DFT results

pyrochlore Y2Ti2O7 (space group Fd-3m) by r2SCAN → average volume per atom 11.7 Å³/atom; vs expt.: volume 11.70 Å³/atom (293 K, diffraction)
ordered Na₀.₅Li₀.₅C₆ (space group Immm, No. 71) by r2SCAN → minimum over directions of the r2SCAN phonon-limited resistivity ρ at 300 K 3.34 μΩ cm, resistivity anisotropy ρ_max/ρ_min (r2SCAN) 12.32, ρph(77 K) from Ziman's formula with r2SCAN 0.34 μΩ cm, temperature coefficient of resistivity (TCR) due to electron-phonon scattering at 300 K, calculated with r2SCAN 0.681 % per K, Drude relaxation time at 300 K (r2SCAN) 33.4 fs, r2SCAN plasma frequency 5.50 eV
RaPbF₆ (space group Cmme, No. 67) by r2SCAN → E_f -2.91 eV atom⁻¹
YBi₂O₄I (space group P4/mmm, No. 123) by HSE06 → calculated Eg^dir 2.67 eV, density 7.89 g/cm3, signed distance to the hull of all other phases (positive above) -55 meV per atom
Mo2SiSe2S4 (space group Pc) by optB86b-vdW → average volume per atom 23.6 Å³/atom
Zr₃O₂ (space group R-3c, No. 167) by r2SCAN → E_f -2.29 eV atom⁻¹
CrS (space group Cccm) by r2SCAN → density 3.58 g/cm3, signed distance to the hull of all other phases (positive above) 106 meV per atom, energy of cohesion 4.00 eV atom⁻¹; vs expt.: CrS (phase not stated): density 4.091 g/cm³ (x-ray), cohesive energy 824 kJ/mol (heats of formation)
SiO₂ (space group I-42d, No. 122) by r2SCAN → average volume per atom 14.9 Å³/atom; vs expt.: SiO2 (P3121): volume 12.58 Å³/atom (diffraction)